DFT results

With DFT-r2SCAN, we obtain for cubic BAs (110) (space group #216) (terminated by BAs over BAs, from the bulk band edges) a conduction band minimum below the vacuum level of 3.8 eV.
Calculations on monoclinic LiMnI3 (space group #12) with r2SCAN+U+rVV10 yield a computed minimum direct band gap of 3.57 eV and a computed energy gap including spin-orbit interaction of 3.34 eV.
With r2SCAN with HSE06 band edges, we obtain for a copper vacancy in hexagonal AgCuAl2O4 (space group #187) an unpaired electron count at charge 0 of 1 and an unpaired electron count at charge -1 of 0.00.
With r2SCAN+rVV10 with HSE06 band edges, we obtain for Li on Hg's site in HgCdS2 (space group Pmn21) a transition level ε(+1/−1) measured from the VBM of 0.21 eV and a transition level ε(+1/−1) measured down from the CBM of 1.03 eV.
Calculations on orthorhombic LaTiO3 (space group #62) with r2SCAN+U yield a volume of 13 Å3/atom. Experimentally, LaTiO3 (Pnma) has a volume of 12.52 Å³/atom (diffraction).
Calculations on a lanthanum substitutional on strontium in triclinic SrBi6O4(PO4)4 (space group #2) with r2SCAN with HSE06 band edges yield a PL band width W(300 K) for hole capture by the 0 state of 0.67 eV.
Calculations on PtTiS4 (space group C2/m) with r2SCAN+rVV10 yield a single-layer ionization energy (IE) of 6.22 eV, a single-layer electron affinity of 5.46 eV, a vertical distance between the top and bottom atoms of a layer of 2.82 angstrom, a stacking period per layer in the parent crystal of 5.73 angstrom and a closest atomic contact between neighboring layers of 3.50 angstrom.
With r2SCAN with HSE06 band edges, we obtain for an oxygen vacancy in orthorhombic Sr2ZnO3 (space group #62) (Wyckoff 4c, x = 0.17, y = 0.25, z = 0.77, in the chemical potential limit that most favors the defect) (remark: further charges may be stable) a defect formation energy ΔHD,q (q = +2, EF = EV) of -3.28 eV, a defect formation energy ΔHD,q (q = +1, EF = EV) of -0.73 eV and a defect formation energy ΔHD,q (q = 0, EF = EV) of 2.28 eV.
With DFT-r2SCAN, we obtain for orthorhombic MnU2N3 (101) (space group #71) (terminated by U over N) a scalar surface stress ½ Tr f (positive if tensile) of 1.1 N/m.
With r2SCAN+rVV10 with HSE06 band edges, we obtain for Br on S's site in Zn4(P2S6)3 (space group C2/m) (site 8j at 0.08 0.35 0.34) a transition level ε(+1/0) measured from the VBM of 1.45 eV, a transition level ε(+1/0) measured down from the CBM of 1.31 eV, a transition level ε(0/−1) measured from the VBM of 1.73 eV and a transition level ε(0/−1) measured down from the CBM of 1.04 eV.
Calculations on monoclinic Sb2S3 (100) (space group #12) (terminated by S over Sb and 2 S, from the bulk band edges) with r2SCAN+rVV10 yield an E_vac − E_VBM of 5.7 eV.
With DFT-HSE06, we obtain for interstitial arsenic (As_i) diffusion in ZnS (zinc-blende, 1+ charge state) (remark: this method missed its lab check) a barrier to long-range migration in 3D of 0.82 eV.